First-principles data

Crystal & Space group & System & expt. & Method & Remark & Result \\
\hline
Co$_{3}$Ti$_{3}$Ge$_{2}$Si & P$\bar{6}$2m, no. 189 & +1% isotropic strain within the (0001) plane & - & GGA-PBE & - & lattice constant a 6.226 Å; lattice constant c 3.645 Å; density 6.700 g/cm³; mean distance to the nearest neighbour 2.453 Å; shortest distance from Ti to its first shell of neighbours 2.608 Å; longest distance from Ti to its first shell of neighbours 3.231 Å \\
CaB$_{6}$ & Pm$\bar{3}$m, no. 221 & - & a = 4.15 Å (CaB6 type (D21)), density = 2.43 g/cm³ (288 K) & GGA-PBEsol & - & lattice constant a 4.130 Å; density 2.474 g/cm³; mean distance to the nearest neighbour 1.860 Å \\
PbSn$_{3}$S$_{2}$Se$_{2}$ & - & two-dimensional crystal & - & GGA-PBEsol & - & lattice constant a 8.292 Å; lattice constant b 8.518 Å; mean distance to the nearest neighbour 2.642 Å; height between the outermost atoms 2.901 Å; shortest distance from Pb to its first shell of neighbours 2.661 Å; longest distance from Pb to its first shell of neighbours 3.039 Å \\
pyrochlore Nb$_{2}$Hg$_{2}$O$_{7}$ & - & - & - & GGA-PBEsol & - & lattice constant a 10.45 Å; density 8.128 g/cm³; mean distance to the nearest neighbour 2.050 Å; shortest distance from Nb to its first shell of neighbours 1.970 Å; longest distance from Nb to its first shell of neighbours 1.970 Å \\
löllingite-type RuAs$_{2}$ & - & +2% isotropic strain within the (001) plane & RuAs2 (Pnnm): a = 5.428, b = 6.183, c = 2.969 Å (diffraction, on the paper's own axes); unstrained RuAs2 (marcasite, Pnnm): density = 8.25 g/cm³ (from X-ray cell) & GGA-PBE & - & lattice constant a 5.595 Å; lattice constant b 6.366 Å; lattice constant c 2.981 Å; density 7.849 g/cm³; mean distance to the nearest neighbour 2.513 Å; shortest distance from Ru to its first shell of neighbours 2.513 Å \\
SnHfS$_{2}$Te$_{2}$ & - & two-dimensional crystal & - & GGA-PBEsol & - & lattice constant a 3.734 Å; lattice constant b 6.795 Å; mean distance to the nearest neighbour 2.639 Å; height between the outermost atoms 3.287 Å; shortest distance from Te to its first shell of neighbours 2.893 Å; longest distance from Te to its first shell of neighbours 2.958 Å \\
La6V23C & Fm-3m & - & - & GGA-PBE & - & lattice constant a 12.72 Å \\
Fe$_{4}$YB$_{4}$ & P4$_{2}$/n, no. 86 & - & - & GGA-PBE & - & lattice constant a 6.943 Å; lattice constant c 3.816 Å \\
BaSnHf2O6 & P4/mmm & at 2 GPa & - & GGA-PBEsol & - & lattice constant a 4.127 Å; lattice constant c 8.248 Å; density 8.383 g/cm³; mean distance to the nearest neighbour 2.227 Å; mean distance from the Ba site to its 12 nearest neighbours 2.925 Å \\
ordered InGa$_{0.5}$Al$_{0.5}$O$_{3}$ & R3, no. 146 & uniaxial strain ∥ [0001]: +3% & - & GGA-PBE & - & lattice constant a 5.237 Å; lattice constant c 14.21 Å; density 6.233 g/cm³; mean distance to the nearest neighbour 1.979 Å; shortest distance from O to its first shell of neighbours 1.908 Å; longest distance from O to its first shell of neighbours 2.288 Å \\
Hf$_{2}$Ni$_{2}$BaO$_{8}$ & R$\bar{3}$, no. 148 & - & - & PBE+U & - & lattice constant a 5.134 Å; lattice constant c 25.96 Å \\
Li2IrFeO4 & R-3m & at 3 GPa & - & GGA-PBE & doubtful: the run may have ended in a false, metastable or unconverged electronic or spin state & lattice constant a 2.996 Å; lattice constant c 28.37 Å; density 7.364 g/cm³; mean distance to the nearest neighbour 2.064 Å; shortest distance from Fe to its first shell of neighbours 2.017 Å; longest distance from Fe to its first shell of neighbours 2.017 Å \\
BiNa$_{3}$Se$_{3}$ & P2$_{1}$3, no. 198 & external pressure of 2 GPa & - & GGA-PBE & - & lattice constant a 8.788 Å; density 5.039 g/cm³; mean distance to the nearest neighbour 2.848 Å; shortest distance from Se to its first shell of neighbours 2.758 Å; longest distance from Se to its first shell of neighbours 2.758 Å; change in volume -8.144 % \\
MgSn3O4 & P4mm & at 0.5 GPa & - & rev-vdW-DF2 & - & lattice constant a 3.865 Å; lattice constant c 9.360 Å; density 5.278 g/cm³; mean distance to the nearest neighbour 2.145 Å; shortest distance from O to its first shell of neighbours 1.985 Å; longest distance from O to its first shell of neighbours 2.271 Å \\
HfSrLi$_{2}$Ge$_{2}$ & P$\bar{6}$2m, no. 189 & uniaxial strain ∥ [11$\bar{2}$0]: -1.2% & - & GGA-PBE & - & lattice constant a 6.916 Å; lattice constant c 8.909 Å; density 5.779 g/cm³; mean distance to the nearest neighbour 2.757 Å; longest distance from Li to its first shell of neighbours 2.845 Å; mean transverse strain 0.235 % \\
In$_{2}$Ni$_{9}$Tb & P4/mbm, no. 127 & - & a = 8.212, c = 4.821 Å (YNi9In2 type) & GGA-PBE & - & lattice constant a 8.222 Å; lattice constant c 4.836 Å \\
ordered Mg$_{0.5}$Zn$_{0.5}$Se & P3m1, no. 156 & - & - & GGA-PBE & - & lattice constant a 4.148 Å; lattice constant c 6.789 Å; density 4.065 g/cm³; mean distance to the nearest neighbour 2.513 Å \\
CoRhRuTa & Pmmm, no. 47 & uniaxial strain ∥ [010]: -3% & - & GGA-PBEsol & - & lattice constant a 3.793 Å; lattice constant b 3.657 Å; lattice constant c 3.840 Å; density 13.84 g/cm³; mean distance to the nearest neighbour 2.634 Å; shortest distance from Ta to its first shell of neighbours 2.634 Å \\
ordered W$_{0.25}$Mo$_{0.75}$Te$_{2}$ & Pm, no. 6 & uniaxial strain ∥ [010]: -0.5% & - & PBE+D3(BJ) & - & lattice constant a 6.322 Å; lattice constant b 3.459 Å; lattice constant c 13.38 Å; density 8.492 g/cm³; mean distance to the nearest neighbour 2.732 Å; shortest distance from Mo to its first shell of neighbours 2.700 Å \\
AlZr$_{6}$Sb & P$\bar{6}$m2, no. 187 & external pressure of 7.5 GPa & - & r²SCAN & - & lattice constant a 6.107 Å; lattice constant c 5.033 Å; density 7.112 g/cm³; mean distance to the nearest neighbour 3.016 Å; mean distance from the Zr site to its 12 nearest neighbours 3.066 Å \\
Cu$_{3}$Ba$_{2}$YO$_{7}$ & Pmmm, no. 47 & -1.5% isotropic strain within the (010) plane & Cu3Ba2YO7 (Pmmm): a = 3.819, b = 3.883, c = 11.669 Å (295 K, on the paper's own axes); unstrained Cu3Ba2YO7 (Pmmm): density = 6.3 g/cm³ & GGA-PBEsol & - & lattice constant a 3.730 Å; lattice constant b 3.917 Å; lattice constant c 11.33 Å; density 6.683 g/cm³; mean distance to the nearest neighbour 2.062 Å; shortest distance from Y to its first shell of neighbours 2.347 Å \\
W$_{6}$Nb & C2/m, no. 12 & +2% isotropic strain within the (001) plane & - & GGA-PBE & - & lattice constant a 18.78 Å; lattice constant b 4.612 Å; lattice constant c 2.724 Å; density 16.92 g/cm³; mean distance to the nearest neighbour 2.724 Å; shortest distance from Nb to its first shell of neighbours 2.724 Å \\
NbBiBr$_{8}$ & C2/m, no. 12 & -0.75% isotropic strain within the (001) plane & - & PBE+D3(BJ) & - & lattice constant a 11.99 Å; lattice constant b 7.979 Å; lattice constant c 8.843 Å; density 4.908 g/cm³; mean distance to the nearest neighbour 2.604 Å; shortest distance from Bi to its first shell of neighbours 2.763 Å \\
InGaAl2P3As & Pmm2 & - & - & GGA-PBE & - & lattice constant a 4.007 Å; lattice constant b 8.029 Å; lattice constant c 5.669 Å; density 3.699 g/cm³; mean distance to the nearest neighbour 2.416 Å \\